First-principles data

| crystal | space group | system | expt. | method | remark | result |
|---|---|---|---|---|---|---|
| Ga4AlAsSb4 | R3m | - | - | AM05 | - | average DOS within approximately ±0.2 eV of the Fermi level 0.035 states/eV per atom |
| hexagonal NbMo₂Se₂Te₄ | P6̄m2 | - | - | DFT (LDA) | - | average DOS within approximately ±0.2 eV of the Fermi level 0.482 states/eV per atom |
| monoclinic ordered MgSe₀.₂₅Te₀.₇₅ | Pm | - | - | DFT (LDA) | doubtful: it includes the strain energy of another functional's geometry | formation energy from the elements -0.9 eV/atom |
| ScNbRuFe | F-43m | - | - | AM05 | - | atomic volume 15 A^3/atom |
| rhombohedral Pt-Fe-Ni compound PtFe₂Ni | R3̄m | - | - | DFT-PBEsol | - | magnetic moment per atom 1.6 μB per atom |
| monoclinic Ba₂La₂O₂S₃ | C2/m | - | - | r²SCAN+D3(BJ)-ATM | doubtful: it includes the strain energy of another functional's geometry | formation energy from the elements -2.9 eV/atom |
| orthorhombic lithium magnesium aluminum oxide LiMgAlO₃ | Imm2 | - | - | RPA@r²SCAN | - | formation energy from the elements -3.0 eV/atom |
| cubic Ti-Co-Pb compound Ti₂CoPb | F4̄3m | - | - | WC | - | magnetic moment per atom 0.7 μB per atom |
| tetragonal Ca-Cu-Sn compound CaCuSn | P4/nmm | - | - | DFT-PBEsol | - | lowest zone-centre optic mode frequency (negative when imaginary) 43.08 cm⁻¹ |
| SrZrSeO6 | P312 | - | - | HSE12s | - | calculated E_gap 4.2 eV |
| TiZrMo4 | F-43m | - | - | PBEsol+SOC | - | average DOS within approximately ±0.2 eV of the Fermi level 0.588 states/eV per atom |
| hexagonal zirconium aluminum carbide Zr₅AlC₂ | P6̄m2 | - | - | DFT-HSE06 | - | average DOS within approximately ±0.2 eV of the Fermi level 0.301 states/eV per atom |
| InGaAlSb3 | Cmc21 | - | - | DFT-r2SCAN | - | atomic volume 31 A^3/atom |
| trigonal In₅AlAs₃P₃ | P3m1 | - | - | DFT-PBEsol | - | bulk modulus B0 64 GPa |
| hexagonal Sc-Ag-Sn compound ScAgSn | P6₃mc | - | - | DFT-HSE06 | - | average DOS within approximately ±0.2 eV of the Fermi level 0.144 states/eV per atom |
| trigonal Cu-In compound Cu₃In₂ | P3̄m1 | - | - | DFT-r2SCAN | - | average DOS within approximately ±0.2 eV of the Fermi level 0.231 states/eV per atom; Drude ħω_p (rms average over x, y and z) 6.895 eV; ab-plane unscreened plasma frequency 7.169 eV; c-axis Drude plasma frequency 6.313 eV; ρ × λ (directional average) 12.00 10⁻¹⁶ Ω m²; ab-plane ρ × λ 11.11 10⁻¹⁶ Ω m² |
| SrMgCu2Ge2 | P-3m1 | - | - | MS0 | - | average DOS within approximately ±0.2 eV of the Fermi level 0.400 states/eV per atom |
| pyrite-type MgSe2 | Pa-3 | - | - | DFT (LDA) | - | calculated E_gap 1.6 eV |
| Mg2HgZnTe4 | Pmm2 | -0.8% biaxial strain in the (100) plane | - | PBE0 | - | calculated E_gap 2.5 eV |
| wulfenite (PbMoO4) | I41/a | at 9 GPa | PbMoO4 (tetragonal wulfenite, I41/a) at ambient pressure: highest zone-centre phonon = 876 cm⁻¹ (powder, Raman spectroscopy) | DFT-PBEsol | without LO-TO splitting | highest-frequency Γ mode without LO–TO splitting 879 cm⁻¹ |
| hexagonal potassium indium oxide KInO₂ | P6₃/mmc | +2% biaxial strain in the (11-20) plane, other dimensions held | - | r²SCAN+D4 | - | static relative permittivity 10 |
| Li4CuAsBrCl | Imm2 | - | - | DFT-PBEsol | - | CBM effective mass 0.59 m_e |
| Ni2In2Sb | P-3m1 | on the lattice of Au2In2Sb | - | DFT-PBEsol | - | lowest zone-centre optic mode frequency (negative when imaginary) 22.81 cm⁻¹ |
| Ca2PSb2 | Immm | - | - | DFT-r2SCAN | - | calculated density 4.495 g/cc; average nearest-neighbor distance ⟨dNN⟩ 2.929 angstrom; lattice parameter a 3.741 angstrom; unit-cell parameter b 7.870 angstrom; unit-cell parameter c 8.899 angstrom; average P-site bond length (8 nearest neighbors) 2.934 angstrom |